crystal	symmetry	functional	result	lab value
BiSbI2	C2/m	r2SCAN+rVV10	density-of-states mass of the electrons 0.45 mₑ; electron mass in the lightest direction 0.13 mₑ; electron mass in the heaviest direction 2.48 mₑ; electrons' distance to the next band at their edge 0.64 eV; density-of-states mass of the holes 0.53 mₑ; hole mass in the lightest direction 0.44 mₑ	-
Sr3Cd6Sb4P2	C2/m	r2SCAN+rVV10	density-of-states mass of the electrons 0.48 mₑ; electron mass in the lightest direction 0.11 mₑ; electron mass in the heaviest direction 4.48 mₑ; electrons' distance to the next band at their edge 0.73 eV; density-of-states mass of the holes 0.69 mₑ; hole mass in the lightest direction 0.18 mₑ	-
Na3AgS2	Ibam	r2SCAN+rVV10	density-of-states mass of the electrons 0.42 mₑ; electron mass in the lightest direction 0.37 mₑ; electron mass in the heaviest direction 0.48 mₑ; electrons' distance to the next band at their edge 0.67 eV; density-of-states mass of the holes 2.71 mₑ; hole mass in the lightest direction 1.40 mₑ	-
BaGeN2	Cmce	r2SCAN meta-GGA	density-of-states mass of the electrons 0.36 mₑ; electron mass in the lightest direction 0.28 mₑ; electron mass in the heaviest direction 0.49 mₑ; electrons' distance to the next band at their edge 0.67 eV; density-of-states mass of the holes 2.08 mₑ; hole mass in the lightest direction 0.81 mₑ	-
CrSnO2F	P4mm	r2SCAN+rVV10	density-of-states mass of the electrons 6.52 mₑ; electron mass in the lightest direction 0.67 mₑ; electron mass in the heaviest direction 13.42 mₑ; electrons' distance to the next band at their edge 0.86 eV; density-of-states mass of the holes 4.82 mₑ; hole mass in the lightest direction 0.55 mₑ	-
BaSrCa2Te4	P63/mmc	r2SCAN+rVV10	density-of-states mass of the electrons 1.14 mₑ; electron mass in the lightest direction 0.40 mₑ; electron mass in the heaviest direction 0.53 mₑ; electrons' distance to the next band at their edge 0.25 eV; density-of-states mass of the holes 0.55 mₑ; hole mass in the lightest direction 0.22 mₑ	-
Cd2SiO4	Fddd	r2SCAN meta-GGA	density-of-states mass of the electrons 0.32 mₑ; electron mass in the lightest direction 0.29 mₑ; electron mass in the heaviest direction 0.35 mₑ; electrons' distance to the next band at their edge 3.69 eV; density-of-states mass of the holes 4.68 mₑ; hole mass in the lightest direction 2.86 mₑ	-
beta-bismuth monoiodide	C2/m	r2SCAN meta-GGA	density-of-states mass of the electrons 0.36 mₑ; electron mass in the lightest direction in r2SCAN 0.12 mₑ; electron mass in the heaviest direction 2.11 mₑ; electrons' distance to the next band at their edge 0.64 eV; density-of-states mass of the holes 1.31 mₑ; hole mass in the lightest direction 0.43 mₑ	electron mass = 0.15 m_e (2.6e+18 carriers per cm³, in the basal plane, Shubnikov-de Haas cyclotron mass)
YAl3C3	R3m	r2SCAN+rVV10	density-of-states mass of the electrons 1.40 mₑ; electron mass in the lightest direction 0.42 mₑ; electron mass in the heaviest direction 0.93 mₑ; electrons' distance to the next band at their edge 2.21 eV; density-of-states mass of the holes 2.31 mₑ; hole mass in the lightest direction 0.33 mₑ	-
MgZn(OH)4	P2/m	r2SCAN+rVV10	density-of-states mass of the electrons 0.40 mₑ; electron mass in the lightest direction 0.38 mₑ; electron mass in the heaviest direction 0.48 mₑ; electrons' distance to the next band at their edge 4.07 eV; density-of-states mass of the holes 3.03 mₑ; hole mass in the lightest direction 0.69 mₑ	-
AlSiS3	C2/m	r2SCAN+rVV10	density-of-states mass of the electrons 2.67 mₑ; electron mass in the lightest direction 0.35 mₑ; electron mass in the heaviest direction 1.89 mₑ; electrons' distance to the next band at their edge 0.16 eV; density-of-states mass of the holes 2.91 mₑ; hole mass in the lightest direction 0.78 mₑ	-
KSnAs	P63mc	r2SCAN+rVV10	density-of-states mass of the electrons 0.12 mₑ; electron mass in the lightest direction 0.11 mₑ; electron mass in the heaviest direction 0.17 mₑ; electrons' distance to the next band at their edge 0.68 eV; density-of-states mass of the holes 1.24 mₑ; hole mass in the lightest direction 0.16 mₑ	-
CsGeIBr2	P31	r2SCAN+rVV10	density-of-states mass of the electrons 0.30 mₑ; electron mass in the lightest direction 0.20 mₑ; electron mass in the heaviest direction 0.41 mₑ; electrons' distance to the next band at their edge 0.25 eV; density-of-states mass of the holes 0.17 mₑ; hole mass in the lightest direction 0.15 mₑ	-
strontium aluminate	P21	r2SCAN meta-GGA	density-of-states mass of the electrons 0.44 mₑ; electron mass in the lightest direction 0.43 mₑ; electron mass in the heaviest direction 0.46 mₑ; electrons' distance to the next band at their edge 2.15 eV; density-of-states mass of the holes 5.68 mₑ; hole mass in the lightest direction 4.73 mₑ	-
KCrSnS4	P2/m	r2SCAN meta-GGA	density-of-states mass of the electrons 0.87 mₑ; electron mass in the lightest direction 0.40 mₑ; electron mass in the heaviest direction 3.41 mₑ; electrons' distance to the next band at their edge 1.21 eV; density-of-states mass of the holes 3.43 mₑ; hole mass in the lightest direction 0.46 mₑ	-
AgAuCl4	I-4	r2SCAN meta-GGA	density-of-states mass of the electrons 7.22 mₑ; electron mass in the lightest direction 1.79 mₑ; electrons' distance to the next band at their edge 4.39 eV; density-of-states mass of the holes 6.64 mₑ; hole mass in the lightest direction 1.55 mₑ; hole mass in the heaviest direction 2.08 mₑ	-
Hg2InSe3I	P1	r2SCAN+rVV10	density-of-states mass of the electrons 0.13 mₑ; electron mass in the lightest direction 0.13 mₑ; electron mass in the heaviest direction 0.16 mₑ; electrons' distance to the next band at their edge 1.15 eV; density-of-states mass of the holes 1.06 mₑ; hole mass in the lightest direction 0.35 mₑ	-
InGaS3	Cmc21	r2SCAN+rVV10	density-of-states mass of the electrons 0.25 mₑ; electron mass in the lightest direction 0.24 mₑ; electron mass in the heaviest direction 0.28 mₑ; electrons' distance to the next band at their edge 0.61 eV; density-of-states mass of the holes 3.73 mₑ; hole mass in the lightest direction 0.58 mₑ	-
ScGaO3	C2/m	r2SCAN meta-GGA	density-of-states mass of the electrons 0.48 mₑ; electron mass in the lightest direction 0.42 mₑ; electron mass in the heaviest direction 0.62 mₑ; electrons' distance to the next band at their edge 0.55 eV; density-of-states mass of the holes 5.60 mₑ; hole mass in the lightest direction 1.42 mₑ	-
Zn2GaPS2	Imm2	r2SCAN+rVV10	density-of-states mass of the electrons 0.18 mₑ; electron mass in the lightest direction 0.17 mₑ; electron mass in the heaviest direction 0.20 mₑ; electrons' distance to the next band at their edge 1.05 eV; density-of-states mass of the holes 1.01 mₑ; hole mass in the lightest direction 0.27 mₑ	-
double perovskite strontium aluminum tantalate	Fm-3m	r2SCAN+rVV10	density-of-states mass of the electrons 2.53 mₑ; electron mass in the lightest direction 0.98 mₑ; electron mass in the heaviest direction 0.98 mₑ; electrons' distance to the next band at their edge 0.00 eV; density-of-states mass of the holes 5.05 mₑ; hole mass in the lightest direction 1.78 mₑ	-
Cd4AsSe2Cl	Pm	r2SCAN+rVV10	density-of-states mass of the electrons 0.09 mₑ; electron mass in the lightest direction 0.08 mₑ; electron mass in the heaviest direction 0.14 mₑ; electrons' distance to the next band at their edge 1.61 eV; density-of-states mass of the holes 1.09 mₑ; hole mass in the lightest direction 0.19 mₑ	-
AgP8I	P-1	r2SCAN meta-GGA	density-of-states mass of the electrons 0.52 mₑ; electron mass in the lightest direction 0.24 mₑ; electron mass in the heaviest direction 1.46 mₑ; electrons' distance to the next band at their edge 0.42 eV; density-of-states mass of the holes 2.38 mₑ; hole mass in the lightest direction 0.20 mₑ	-
LiBiTe2	R-3m	r2SCAN meta-GGA	density-of-states mass of the electrons 0.67 mₑ; electron mass in the lightest direction in r2SCAN 0.23 mₑ; electron mass in the heaviest direction in r2SCAN 0.42 mₑ; electrons' distance to the next band at their edge 0.42 eV; density-of-states mass of the holes 1.05 mₑ; hole mass in the lightest direction 0.60 mₑ	-